Calculated properties

DFT-PBE run on rock-salt lanthanum monosulphide (Fm-3m), under biaxial strain of +2% in the (001) plane, other dimensions fixed (remark: without LO-TO splitting) finished: highest phonon wavenumber at q = 0 (without LO–TO splitting) = 250 cm^-1
PET-OMat-S (machine-learned potential) run on columbium carbide (P3m1) finished: cell volume per atom = 14.4 A^3/atom [expt.: NbC (Fm-3m): volume 11.16 Å³/atom (diffraction)]
DFT-r2SCAN run on NiCd4 (I4/mmm) finished: frequency of the lowest Γ-point optical mode (negative values denote imaginary frequencies) = 49.08 cm^-1
DFT-PBEsol run on Zn3Au (Pm-3m), using the AuCu3 cell parameters finished: bulk elastic modulus = 227 GPa
r2SCAN+D3(BJ) run on Ti3C2Ge (P63/mmc), at 4.5 GPa finished: cell volume per atom = 11.8 A^3/atom
rVV10 run on GaB3N2P2 (Pmm2), at 2 GPa finished: calculated electronic band gap = 0.53 eV
DFT-r2SCAN run on yttrium monoaluminate (Imma) finished: ρ_calc = 5.385 g/cc, ⟨dNN⟩ = 1.956 Å, unit-cell parameter a = 5.202 Å, lattice constant b = 7.412 Å, unit cell dimension c = 5.243 Å, average distance from the Y site to its 5 nearest neighbors = 2.319 Å [expt.: YAlO3 (perovskite, Pnma): density 5.37 g/cm³ (single crystal)]
PBE0 run on zinc-blende GaSb (F-43m) finished: calculated electronic band gap = 1.22 eV [expt.: band gap 0.72 eV (zinc blende, 300 K, optical absorption)]